DFT results

Al2CoTi (R3m)
functional: PET-OMat-S (machine-learned potential)
bulk modulus: 105 GPa

pyrite-type FeTe2 (Pa-3)
functional: DFT-r2SCAN
remark: doubtful: it includes the strain energy of another functional's geometry
formation energy: -0.03 eV/atom
measured: FeTe2 (ε, Pnnm): formation enthalpy = -17.3 kcal/mol (298 K)

NbTa2VSe8 (Pmmm)
functional: DFT-PBEsol
density: 7.141 g/cm³
mean distance to the nearest neighbour: 2.500 Å
lattice constant a: 3.406 Å
lattice constant b: 8.784 Å
lattice constant c: 8.840 Å
mean distance from the Se site to its 3 nearest neighbours: 2.525 Å

rock-salt TiN (Fm-3m), +1.5% biaxial strain in the (001) plane
functional: PBE+D3(BJ)-ATM
density of states within about 0.2 eV of the Fermi level: 0.427 states/eV per atom
mean Fermi velocity: 6.961 10⁵ m/s
energy relative to the unstrained cell: 8.491 meV/atom
mean in-plane stress, positive in tension: 9.513 GPa

AlSc3O6 (R3), +1.5% uniaxial strain along [0001]
functional: rigid-ion Morse (force field)
energy relative to the unstrained cell: 1.907 meV/atom
uniaxial stress, positive in tension: 3.770 GPa

Zn3CuO4 (C2/m)
functional: DFT (LDA)
mean distance from the Cu site to its 6 nearest neighbours: 2.139 Å

W2ZrHfSi2 (P-62m)
functional: DFT-PBE
volume: 16.7 Å³/atom

MoNb3O8 (Cmmm), under biaxial strain of -2% in the (100) plane
functional: SevenNet-0 (machine-learned potential)
volume: 12.1 Å³/atom

AlIn5N6 (Cm)
functional: GFN1-xTB (tight binding)
lowest optical phonon at the zone centre (negative if imaginary): 68.12 cm⁻¹

NbGaTe2 (P-3m1)
functional: PET-OMAD-S (machine-learned potential)
elastic constant C44: 21.83 GPa
Poisson's ratio (Hill average): 0.334
longitudinal speed of sound in a polycrystal: 2.964 km/s
transverse speed of sound in a polycrystal: 1.479 km/s
elastic Debye temperature: 170.7 K

Cd2CaP2 (P-3m1)
functional: DFT-PBE
hole mass (harmonic mean over directions): 0.173 m_e

ordered Mg0.5Zn0.5O (Cm), uniaxial strain ∥ [010]: +1.5%
functional: DFT-PBE
electron effective mass: 0.26 m_e

Ta2CS (Amm2), under biaxial strain of +2.4% in the (001) plane, other dimensions fixed
functional: revPBE
remark: doubtful: the average over energy may be far from the value at the Fermi level itself, and can even change the other way
density of states within about 0.4 eV of the Fermi level: 0.338 states/eV per atom

PdSr2O3 (Immm)
functional: WC
remark: doubtful: the gap is so narrow that the bands may be crossed or inverted
calculated band gap: 0.13 eV

CrMo2TaN4 (P3m1), under 6 GPa pressure
functional: DFT-PBEsol
remark: doubtful
lattice constant a: 2.823 Å
lattice constant c: 10.96 Å
density: 10.56 g/cm³
mean distance to the nearest neighbour: 2.112 Å
shortest distance from Mo to its first shell of neighbours: 2.120 Å
longest distance from Mo to its first shell of neighbours: 2.193 Å

WMoO6, sheet, +0.75% biaxial strain in its plane
functional: PBEsol+U
remark: doubtful
electron affinity: 7.48 eV

Ni, ferromagnetic configuration
functional: PW91
calculated band gap: 0.00 eV
measured: Ni (Fm-3m): band gap = 0 eV (a metal, no gap)

ordered Mg0.8Zn0.2O (R-3m)
functional: DFT-PBE
elastic Debye temperature: 748.7 K

MoV2TaSe6 (R3), under biaxial strain of +0.75% in the (0001) plane
functional: DFT-PBE
remark: doubtful
calculated band gap: 0.00 eV

h-BN (P6_3/mmc), uniaxial strain ∥ [1-100]: +2%
functional: DFT (LDA)
electron effective mass: 0.50 m_e

orthorhombic Ag2SO4 (Fddd)
functional: DFT-r2SCAN
calculated smallest direct gap: 1.904 eV

TiCuBaO4 (I4mm), under 4 GPa pressure
functional: DFT-PBEsol
change in volume: -2.529 %

In4GaBAs6 (Cm)
functional: PET-OMAD-S (machine-learned potential)
volume: 24.5 Å³/atom

GaRu2Al (Fm-3m)
functional: DFT (LDA)
volume: 13.1 Å³/atom

Sn2Si2CGe3 (R3m)
functional: SCAN
volume: 22.0 Å³/atom

Ga2InAlAs4 (P-4m2), uniaxial strain ∥ [110]: -1.5%
functional: MACE-MPA-0 (machine-learned potential)
energy relative to the unstrained cell: 0.726 meV/atom
uniaxial stress, positive in tension: -0.625 GPa

Cu2Co8TaTi (R3m), uniaxial strain ∥ [0001]: -1%
functional: DFT-PBEsol
lattice constant a: 4.613 Å
lattice constant c: 22.32 Å
density: 10.02 g/cm³
mean distance to the nearest neighbour: 2.413 Å
shortest distance from Cu to its first shell of neighbours: 2.659 Å
longest distance from Cu to its first shell of neighbours: 2.828 Å

B4Al2P5As (Pmm2)
functional: DFT-r2SCAN
remark: doubtful: the gap is so narrow that the bands may be inverted
electron effective mass: 0.34 m_e

GaSc3O6 (R3)
functional: DFT-r2SCAN
electron effective mass: 1.89 m_e

Al2Ga (P-3m1)
functional: DFT (LDA)
lowest optical phonon at the zone centre (negative if imaginary): 60.41 cm⁻¹

ordered Si0.125Ge0.875 (Pmm2), under biaxial strain of +2% in the (100) plane, other dimensions fixed
functional: GFN1-xTB (tight binding)
energy relative to the unstrained cell: 8.488 meV/atom
mean in-plane stress, positive in tension: 2.724 GPa

Hf5Te4 (I4/m), in the Ti5Te4 lattice
functional: DFT-r2SCAN
calculated band gap: 0.00 eV